- ordered Sn₀.₂₅Ge₀.₇₅Se₀.₈₇₅S₀.₁₂₅ in No. 8: rev-vdW-DF2 atomic volume 24 Å³/atom
- Ni₇PtGeSi₃ in No. 6: PET-OMat-S (machine-learned potential) formation enthalpy -0.5 eV/atom
- InGaSe2 in R3m, sheet, 1 layer: PBE+D3(BJ) formation enthalpy -0.4 eV/atom
- ordered Hf₀.₅Zr₀.₅O₂ (0 1 0) in No. 59, 3.6 Å thick film: DFT-PBE surface energy γ 0.8 J/m2
- kieserite-type MgH₂SeO₅, gallium substitutional on magnesium, site fraction 1/4: DFT-PBEsol unit-cell parameter a 6.871 angstrom, b lattice parameter 8.220 angstrom, c-axis length 7.638 angstrom, average distance from the impurity site to the 6 nearest atoms 2.035 angstrom, change in average atomic volume 0.188 %
- ordered Mg₀.₈Cd₀.₂S in No. 160: MACE-MPA-0 (machine-learned potential) formation enthalpy -1.3 eV/atom
- W3S4Se2 in Cm, sheet, 1 layer: r2SCAN+D3(BJ) (remark: doubtful) ionization potential (IP) 5.4 eV
- Nb3Sb in Pm-3n: DFT-r2SCAN density of states within about 0.4 eV of the Fermi energy 0.662 states/eV per atom
- Ga₄N₃P in No. 156, silicon substitutional on phosphorus, site fraction 1/4: DFT-r2SCAN (remark: doubtful: it includes the strain energy of another functional's geometry) energy of substitution 1.4 eV
- SiO₂ (1 0 0) in No. 33, 10.2 Å thick film: BKS (force field) (remark: doubtful) surface energy γ 2.4 J/m2; vs expt.: SiO2 (amorphous): mean surface energy 0.27 J/m² (surface enthalpy)
- WSTe in No. 160, 2D form, 2 ML: DFT-r2SCAN (remark: doubtful) ionization potential (IP) 5.9 eV
- Ge₇C in No. 215, neutral carbon monovacancy, 32-atom cell, C-rich growth conditions: PET-OMat-S (machine-learned potential) formation energy -0.3 eV
- WTiO₄ in No. 119: DFT-PBE elastic constant C33 220.8 GPa, elastic constant C44 56.92 GPa, isotropic Poisson ratio (VRH) 0.276, vL (polycrystal) 6.424 km/s, S-wave velocity of the polycrystalline material 3.575 km/s, Debye temperature from elastic wave velocities 528.9 K
- Al3GaO6 in Cm, neutral Ga-on-Al antisite (site 3 of 3), 30-atom cell, from the pure elements: DFT-r2SCAN (remark: doubtful: it includes the strain energy of another functional's geometry) formation energy 3.0 eV
- NiCrO₄, 2D form: DFT-PBE workfunction 7.4 eV
- ordered Sc₀.₂₅In₀.₂₅Al₀.₅N in No. 10: DFT-PBE unit-cell parameter a 5.293 angstrom, b lattice parameter 3.084 angstrom, c-axis length 5.370 angstrom
- rock-salt HfN (1 1 0), 14.5 Å thick film: DFT-PBE workfunction 3.7 eV; vs expt.: HfN (Fm-3m): work function 3.7 eV
- half-Heusler ScNiSb in No. 216: DFT-HSE06 theoretical largest energy gap near the Fermi level 0.477 eV, theoretical ε(lowest unoccupied) − ε(highest occupied) 0.477 eV; vs expt.: band gap 0.38 eV (Arrhenius fit of resistivity)
- Si2N2O in Cmc21, neutral N vacancy, 30-atom cell, from the pure elements: AM05 (remark: doubtful: it includes the strain energy of another functional's geometry) formation energy 5.6 eV
- CoNi₂Si₆ (1 0 0) in No. 139, 7.6 Å thick film: DFT-PBE density of states within about 0.2 eV of the Fermi energy 0.268 states/eV per atom
- LiH in No. 166, lead substitutional on lithium, biaxial ε∥ = -2.4% on (111), doping level 1/16: DFT-PBEsol energy of substitution 4.7 eV
- InAs in No. 44, neutral arsenic monovacancy, +2.25% biaxial (110) strain, 32-atom supercell, As-rich conditions: DFT-PBE formation energy 2.4 eV
- HfNbC₂ (11-20) in No. 187, 8.0 Å thick film: DFT-PBE surface energy γ 3.3 J/m2
- La3Al3N2O6 in Cm: DFT-PBEsol unit-cell parameter a 12.15 angstrom, b lattice parameter 5.845 angstrom, c-axis length 7.157 angstrom